We ran HSEsol on Cd3HgS2Te2 (P3m1) (+2% axial strain along [0001] at fixed cross-section) and found that its computed minimum direct band gap is 0.362 eV, its strain-induced change in total energy is 2.767 meV per atom and its uniaxial stress (tension positive) is 1.713 GPa.
We ran DD-r2SCANH on Na2ZnSiS4 (I-4) and found that its computed minimum direct band gap is 5.434 eV.
We ran PBEsol on baddeleyite-type NbNO (P21/c) and found that its computed minimum direct band gap is 1.705 eV. In experiments on NbNO (P21/c), the optical gap is 2.1 eV (at an unstated temperature, on a film).
When Ba4Zn2Sb3P (Cm) is calculated with AM05, the computed minimum direct band gap is 0.689 eV.
When GaPOS3 (P1) (-1.2% uniaxial strain along [001]) is calculated with evGW@r2SCAN, the computed minimum direct band gap is 5.473 eV.
When B-V2O5 (C2/c) (+3% shear strain between [001] and [010]) is calculated with GW (G0W0 from HSE06), the computed minimum direct band gap is 3.042 eV. Measurements on unstrained V2O5 (Pmmn) find a smallest direct gap of 2.3 eV (powder, diffuse reflectance).
When zinc-blende gallium mononitride is calculated with HSE06, the computed minimum direct band gap is 3.001 eV. When GaN (F-43m) is measured, the band gap is 3.3 eV (zincblende, low temperature).
When Rb2Cu2SeTe (P-6m2) is calculated with WC (remark: doubtful: the gap is so narrow that the bands may be crossed or inverted), the computed minimum direct band gap is 0.035 eV.